First-principles data

1. Sc₂Sb₆SeSTe₁₀, two-dimensional crystal: DFT-PBE (remark: doubtful: it includes the strain energy of another functional's geometry) mixing energy relative to isostructural ScSb₃SeTe₅ and ScSb₃STe₅ sheets -0.170 meV/atom
2. Ce₂Al₂GeSi (010) surface in Imm2, orthorhombic, 4.2 Å slab: DFT-PBE surface energy σ 1.15 J/m²
3. CaH₁₂O₆Br₂ in P321, trigonal: DFT-PBEsol a-axis lattice constant 8.002 angstrom, c-axis lattice parameter 3.921 angstrom; vs measured: a = 8.164, c = 4.016 Å (diffraction)
4. In₂Ga₄P₃Sb₃ in Pmm2, orthorhombic, Zn_Ga center (next to 4 Sb), 1 out of 8: DFT-PBEsol N(E) within ~0.4 eV of EF 0.112 states/eV per atom
5. SiO2 in P1, neutral H interstitial, 24-atom cell: DFT-PBEsol net spin magnetisation per cell 1 μ_B
6. LaB₆ in Pm3̄m, cubic, Hf_La center, 1 out of 4: DFT-r2SCAN substitution energy 4.40 eV
7. Ag₉Ga₂Sn in P3̄, trigonal, neutral Sn_Ga center, 36-atom supercell, elemental reference states: DFT-r2SCAN formation energy 0.11 eV
8. Mg3SSeTe in P3m1, (11-20) surface, 8.5 Å film: PET-OMat-S (machine-learned potential) surface energy σ 0.34 J/m²
9. CsI, (110)-oriented film, approximately 11 Å thick: DFT (LDA) electron affinity χ 2.10 eV
10. YIn₃N₄ in Pm3̄m, cubic, O_N center (next to 6 In), 1 out of 16: DFT-PBEsol N(E) within ~0.4 eV of EF 0.052 states/eV per atom
11. orthorhombic perovskite ScAlO₃, Hf_Sc center, dopant: Hf, 25%: DFT-r2SCAN max. atomic spin moment ms 0.315 μ_B
12. Mg₂GeSiN₄ in Pc, monoclinic: PET-MAD-S 1.6 (machine-learned potential) K0 165 GPa
13. CaZn₃O₄ in R3m, rhombohedral: DFT-PBEsol calculated widest band gap in the vicinity of the Fermi level 0.999 eV, calculated HOMO-LUMO gap 0.999 eV
14. GeSiO4 in P21: vdW-DF-C09 calculated E_gap 4.10 eV
15. MgS in P6₃mc, hexagonal: DFT-PBEsol (remark: doubtful: it includes the strain energy of another functional's geometry) ΔHf -1.42 eV per atom; vs measured: MgS (Fm-3m): formation enthalpy = -346 kJ/mol (298.15 K)
16. HfPtS₂Se₂ in Pm, monoclinic, two-dimensional crystal, 2 monolayers: DFT (LDA) (remark: doubtful) electron affinity χ 5.72 eV